Computed values

CHGNet 0.3.0 (machine-learned potential) predicts that rutile SnO2 in P42/mnm has an elastic constant C44 of 54.10 GPa and a Poisson's ratio (Hill average) of 0.334. When it is measured, the C44 is 103.1 GPa (cassiterite (rutile structure), 298 K) and the Poisson's ratio is 0.29 (single crystal, Voigt-Reuss-Hill average of ultrasonic elastic constants).